{"formula": "Cs2TeI6 (cesium hexaiodotellurate)", "sg": "Fm-3m, cubic", "xc": "r2SCANh", "average volume per atom [Å3/atom]": 46.5}
{"formula": "zirconium beryllium carbide (Zr3BeC3)", "sg": "R3m, rhombohedral", "xc": "r2SCAN", "average volume per atom [Å3/atom]": 12.0}
{"formula": "Cs5Te2Cl", "sg": "Cmcm, orthorhombic", "xc": "PBE", "average volume per atom [Å3/atom]": 74.8}
{"formula": "pyrite-type manganese diselenide", "xc": "r2SCAN+rVV10", "average volume per atom [Å3/atom]": 21.5, "lab value": "volume = 22.02 Å³/atom (diffraction)"}
{"formula": "EuBr2 (europium dibromide)", "sg": "Fm-3m, cubic", "xc": "r2SCAN+rVV10", "average volume per atom [Å3/atom]": 32.3}
{"formula": "sodium thulium oxide (NaTmO2)", "sg": "R-3m, rhombohedral", "xc": "r2SCAN", "average volume per atom [Å3/atom]": 13.2}
{"formula": "Ca3Sb", "sg": "P63/mmc", "xc": "PBE", "average volume per atom [Å3/atom]": 31.5}
{"formula": "Y-Hf-Os compound Y2HfOs6", "sg": "R-3m, rhombohedral", "xc": "PBE", "average volume per atom [Å3/atom]": 17.7}
{"formula": "samarium magnesium platinum antimonide (SmMg2Pt2Sb3)", "sg": "P3m1, trigonal", "xc": "r2SCAN", "average volume per atom [Å3/atom]": 23.5}
{"formula": "NiTcO3", "sg": "R3c", "xc": "r2SCAN", "average volume per atom [Å3/atom]": 10.3}
{"formula": "P3O2F11", "sg": "P1", "case": "no spin", "xc": "r2SCAN+D4", "average volume per atom [Å3/atom]": 14.0}
{"formula": "Co5Se4I2", "sg": "P-4m2", "xc": "r2SCAN+rVV10", "average volume per atom [Å3/atom]": 23.1}
{"formula": "Sr-Cu-Al compound SrCuAl2", "sg": "Cmcm, orthorhombic", "xc": "r2SCAN", "average volume per atom [Å3/atom]": 21.7}
{"formula": "CsSn", "sg": "P42/nmc", "xc": "r2SCAN", "average volume per atom [Å3/atom]": 49.4, "lab value": "CsSn (I41/acd): volume = 45.51 Å³/atom (295 K, diffraction)"}
{"formula": "strontium iron oxide (SrFe3O4)", "sg": "Pm-3n, cubic", "xc": "r2SCAN+U", "average volume per atom [Å3/atom]": 12.4}
{"formula": "FeTe (iron monotelluride)", "sg": "Amm2, orthorhombic", "xc": "r2SCAN", "average volume per atom [Å3/atom]": 21.6, "lab value": "FeTe (P63/mmc): volume = 17.67 Å³/atom (diffraction)"}
{"formula": "Zr-Cu-Cd compound Zr8CuCd", "sg": "P4/mmm, tetragonal", "xc": "PBEsol", "average volume per atom [Å3/atom]": 20.8}
{"formula": "Al4AsP3", "sg": "I-42m, tetragonal", "xc": "HSEsol", "average volume per atom [Å3/atom]": 20.8}
{"formula": "CsHgAlF6", "sg": "Imma", "xc": "r2SCAN", "average volume per atom [Å3/atom]": 16.0}
{"formula": "VF3", "sg": "I4132", "xc": "r2SCAN+U", "average volume per atom [Å3/atom]": 19.6, "lab value": "VF3 (R-3c): volume = 12.95 Å³/atom (diffraction)"}
{"formula": "Si2O(SO4)3", "sg": "P63/m, hexagonal", "xc": "r2SCAN", "average volume per atom [Å3/atom]": 15.6}
{"formula": "Ni3ZnAl2", "sg": "P-3m1", "xc": "r2SCAN", "average volume per atom [Å3/atom]": 11.7}
{"formula": "GeTeSe", "sg": "I212121, orthorhombic", "xc": "r2SCAN+rVV10", "average volume per atom [Å3/atom]": 30.8}
{"formula": "Cs2TeO3 (cesium tellurite)", "sg": "P-3, trigonal", "xc": "r2SCAN", "average volume per atom [Å3/atom]": 26.6}
{"formula": "lithium uranium oxide (Li3UO4)", "sg": "I4/mmm, tetragonal", "xc": "r2SCAN+U", "average volume per atom [Å3/atom]": 10.5}
{"formula": "nickel iron vanadium oxide (NiFe2VO6)", "sg": "P21, monoclinic", "xc": "r2SCAN", "average volume per atom [Å3/atom]": 9.8}
{"formula": "Hf3TiO8", "sg": "P2", "xc": "r2SCANh", "average volume per atom [Å3/atom]": 11.6}
{"formula": "lithium beryllium arsenide (LiBeAs)", "sg": "P4/nmm, tetragonal", "xc": "r2SCAN", "average volume per atom [Å3/atom]": 14.4, "lab value": "volume = 14.57 Å³/atom (diffraction)"}
{"formula": "CsGaSiS4", "sg": "I222, orthorhombic", "xc": "PBE", "average volume per atom [Å3/atom]": 32.7}
{"formula": "Pb(OH)2 (lead dihydroxide)", "sg": "Fdd2, orthorhombic", "xc": "r2SCAN+rVV10", "average volume per atom [Å3/atom]": 12.5}
{"formula": "strontium lanthanum titanium oxide (SrLa2Ti2O7)", "sg": "I4/mmm, tetragonal", "xc": "PBE", "average volume per atom [Å3/atom]": 13.3}
{"formula": "CaPt(BO3)2", "sg": "R-3, rhombohedral", "xc": "r2SCAN+rVV10", "average volume per atom [Å3/atom]": 10.5}